First-principles data

ordered ZnS<sub>0.5</sub>Se<sub>0.5</sub> (space group P3m1) by PBE -> average volume per atom 21.8 A^3/atom
wurtzite BeO (space group P63mc) by TPSS -> average volume per atom 7.0 A^3/atom; vs expt.: volume 6.90 Å³/atom (diffraction)
Ta<sub>3</sub>Ru<sub>2</sub>Al (space group P4/mmm) by PBEsol -> average volume per atom 16.0 A^3/atom
zinc-blende gallium(III) antimonide by LDA -> average volume per atom 27.8 A^3/atom